Mg4CdHgS6 [P1] | r²SCAN (remark: doubtful) | directionally averaged hole effective mass (harmonic mean) 0.639 m_e
Ca3Ni2O6 [R-3c] | GGA-PBEsol | magnetization M 0.18 Bohr magnetons per atom
Cd2Zn5S7 [R3m] | MACE-MPA-0 (machine-learned potential) | Hill-averaged shear modulus GH 24.97 GPa | Young's modulus E in the Hill approximation 66.12 GPa | C11 101.5 GPa | C12 43.03 GPa | C13 38.39 GPa | C33 122.8 GPa
Zn7Cu [Fmmm], -4.5% biaxial strain parallel to (010) | r²SCAN (remark: doubtful: the k-mesh, or the interpolation on it, may be too coarse) | DOS near EF (about ±0.2 eV) 0.253 states/eV per atom
Heusler TiCo2Al [Fm-3m] | GGA-PBEsol | volume per atom 11.9 Å^3/atom
B5P2AsSb2 [R3m], ordered R3m structure with 12% unlike-atom pairs | mTASK | electron effective mass 0.32 m_e
Sr2Mg2ZnCu3Si4 [Cm] | GGA-PBEsol | volume per atom 18.2 Å^3/atom
Cu2GaAlO4 [P-3m1], +1.6% biaxial strain in the (0001) plane, other dimensions held | PET-MAD-S 1.6 (machine-learned potential) | energy difference ΔE with respect to the unstrained lattice 5.844 meV/atom | mean biaxial stress (tension positive) 5.426 GPa
FeNi9Cu2 [P4/mmm] | mTASK | magnetization M 0.79 Bohr magnetons per atom
BaPbI [R-3m] | vdW-DF3-opt1 (remark: without LO-TO splitting) | highest Γ-point phonon frequency 118 cm-1
cubic GeTe, under 4 GPa | r²SCAN | lattice constant a 5.846 Å | calculated density 6.655 g/cm3 | average distance from each atom to its closest neighbor 2.923 Å | minimum first-shell distance around Ge 2.923 Å | longest Ge bond length in the first coordination shell 2.923 Å | volume strain εV -6.301 %; vs lab value: GeTe (Fm-3m) at ambient pressure: a = 6.02 Å (diffraction); GeTe (β, cubic, Fm-3m) at ambient pressure: density 6.19 g/cm³
Hf2ZrSn2Se10 [P-3m1] | optB88-vdW (remark: doubtful: it includes the strain energy of another functional's geometry) | ΔEf -1.00 eV per atom
SrC2 [P-1] | WC | min. optical phonon freq. at Γ (imag. as negative) 197.5 cm-1
ordered Ta0.2Nb0.8Ru [P2/m], under 2.5 GPa | GGA-PBEsol | volume per atom 15.3 Å^3/atom
LiFeN [Pmn2_1] | r2SCAN-L | DOS near EF (about ±0.2 eV) 0.337 states/eV per atom
CdMnSe2 [Cm], -0.8% biaxial strain parallel to (001) | r²SCAN | volume per atom 26.8 Å^3/atom